Computed values

At the DFT-LDA level, TaCrC2 (space group No. 166) shows a volume of 9.4 Å³ per atom.
At the DFT-LDA level, MgSr2TeO6 (space group No. 123) (under 4 GPa pressure) shows a volume of 12.2 Å³ per atom.
At the CHGNet 0.3.0 (machine-learned potential) level, boron nitride (space group No. 216) (+1.5% uniaxial deformation along [111]) shows a volume of 6.0 Å³ per atom. When unstrained BN (F-43m) is measured, the volume is 5.91 Å³/atom (diffraction).
According to revPBE, Cu2PbO2 (space group No. 15) has a volume of 16.4 Å³ per atom. Measurements on it find a volume of 15.08 Å³/atom (diffraction).
According to CHGNet 0.3.0 (machine-learned potential), β-tin nitride (+1% uniaxial deformation along [0001]) has a volume of 17.4 Å³ per atom.
According to r2SCAN+D3(BJ), In3GaSe3S (space group P3m1) (at 4 GPa) has a volume of 24.9 Å³ per atom.
According to PET-OMat-S (machine-learned potential), SnSi4C5 (space group No. 156) (biaxially strained by -3.6% in the (0001) plane) has a volume of 10.9 Å³ per atom.
At the GGA-PBEsol level, Ga2AlP3 (space group No. 156) (biaxially strained by +1.2% in the (0001) plane) shows a volume of 20.6 Å³ per atom.